1. Ga2CrTi2 [P4/mbm]: PBEsol+SOC density of states within about 0.2 eV of the Fermi energy 0.915 states/eV per atom, largest atomic spin magnetic moment 2.166 μB, largest absolute orbital contribution to an atom's magnetic moment 0.017 μB
2. RuNbLiGe [F-43m]: r2SCANh calculated Eg (direct) 2.004 eV
3. Pb2SeTe [Fd-3m]: DFT (LDA) calculated band gap Eg 0.54 eV [experiment: PbSe0.5Te0.5 (alloy, Fm-3m): band gap = 0.3 eV (300 K, optical gap)]
4. C6F6 [P21/c]: rVV10 directional harmonic mean hole mass ⟨1/mh*⟩⁻¹ 3.838 mₑ
5. LuCu5 [F-43m], on the lattice of UCu5: r2SCAN+SOC density of states within about 0.2 eV of the Fermi energy 0.541 states/eV per atom
6. TaLiS3 [Pnma], +3% equibiaxial strain in (010), other strain components zero: GW (G₀W₀@r2SCAN) calculated Eg (direct) 2.035 eV
7. Pd6ScTe [P4/mmm]: r2SCAN-L E_f -0.49 eV/atom
8. IrCuZn6 [Pmm2]: MACE-MPA-0 (machine-learned potential) isotropic shear modulus μ (Hill approximation) 38.12 GPa, Hill-averaged Young's modulus 102.3 GPa, ν (Hill average) 0.342, aggregate compressional wave velocity VP 4.054 km/s, aggregate shear-wave velocity VS 1.988 km/s, Debye temperature derived from elastic moduli 276.1 K
9. Ga5InAg [P4/mmm], +2.4% equibiaxial strain in (110): r2SCAN-L density of states within about 0.2 eV of the Fermi energy 0.364 states/eV per atom
10. TiNi2Si6 [Immm], +1% biaxial strain in the (010) plane: MACE-MPA-0 (machine-learned potential) volume 14.2 Å^3/atom
11. Cu3CS4 [I-42m], ε = +1% along [001], all other strain components zero: DFT-PBEsol (remark: doubtful: the average over energy may be far from the value at the Fermi level itself, and can even change the other way) density of states within about 0.2 eV of the Fermi energy 0.619 states/eV per atom
12. MgPb3S2SeTe [I4mm], -0.8% uniaxial strain along [110]: DFT-PBEsol median energy of optical transitions 2.712 eV, strain energy Es 0.325 meV/atom, uniaxial stress (tension positive) -0.463 GPa
13. Pt6CrV [P4/mmm]: DFT-PBEsol calculated band gap Eg 0.00 eV
14. Ni2Cu2InSb [P-6m2]: DFT-HSE06 density of states within about 0.2 eV of the Fermi energy 0.167 states/eV per atom
15. V2MgP2O10 [C2/m], under uniaxial strain of +1% in the [010] direction: DFT-HSE06 calculated band gap Eg 3.67 eV
16. TiNaCs2Cl6 [Fm-3m], P = 6 GPa: PET-OMat-S (machine-learned potential) volume 24.4 Å^3/atom
17. SnNa2Cl4I2 [I4/mmm]: DFT-r2SCAN electron effective mass 0.39 mₑ
18. Co3FeSi2 [C2/m], P = 5 GPa: HSE12s density of states within about 0.2 eV of the Fermi energy 0.092 states/eV per atom, near-EF spin polarization 97.14 %, largest atomic spin magnetic moment 3.430 μB
19. Pd4Pt2ZrHf [P4/mmm]: TPSS reflectance at 589 nm 62.71 %, n(589 nm) 5.915, imaginary refractive index (589 nm) 3.954, n(193 nm) 1.159, imaginary refractive index (193 nm) 2.174
20. YPd4Cu2Si [R-3m], +0.75% biaxial strain in the (0001) plane: DFT-r2SCAN volume 15.3 Å^3/atom
21. cesium nickel trifluoride [Pm-3m]: DFT-r2SCAN electron effective mass 2.49 mₑ
22. Cs2AgBiBr6 [Fm-3m], at 3 GPa: r2SCAN+D3(BJ) volume 32.7 Å^3/atom
23. CrLi2Br4 [C2/m], +0.8% equibiaxial strain in (010): DFT-HSE06 longest Li bond length in the first coordination shell 2.921 Å, (010) out-of-plane strain -0.513 %
24. AlRu3W4 [Pmmm]: rMS-RPBEl calculated band gap Eg 0.00 eV